defect chalcopyrite cadmium indium selenide, +2.4% (100) biaxial strain by DFT-PBE => cell volume per atom 30.8 A^3/atom
PtAu [Pm-3m, #221] by SevenNet-l3i5 (machine-learned potential) => energy relative to the CuPt-type phase 83.86 meV/atom
Pt6FeNi7 [P4/mmm, #123] by PET-OMat-S (machine-learned potential) => frequency of the lowest Γ-point optical mode (negative values denote imaginary frequencies) 43.67 cm^-1
CuAl2-type chromium diantimonide [I4/mcm, #140], opposite spins on successive (110) layers by DFT-PBEsol => cell volume per atom 19.3 A^3/atom; vs experiment: CrSb2 (Pnnm): volume = 22.59 Å³/atom (diffraction)
ZrVN2 [Pmm2, #25], keeping the NbVN2 lattice by DFT (r2SCAN) => DOS within ~0.2 eV of E_F 0.629 states/eV per atom, average v_F 2.589 10⁵ m/s
Mg4SnSiO8 [P3m1, #156] by revTPSS => cell volume per atom 11.4 A^3/atom
scandium monogermanide [Cmcm, #63] by DFT-PBE => theoretical density 5.048 g/cm3, average nearest-neighbor distance ⟨d_NN⟩ 2.705 Å, length of lattice vector a 4.026 Å, lattice constant b 10.14 Å, unit-cell edge length c 3.790 Å, mean distance d_avg of the 15 nearest atoms from the Sc site 3.252 Å; vs experiment: a = 4.007, b = 10.06, c = 3.762 Å (powder, diffraction, on the paper's own axes)
diarsenic tritelluride, 2D sheet, uniaxial strain of +1.5% parallel to the shortest primitive vector by hybrid DFT (HSE06) => IP 5.06 eV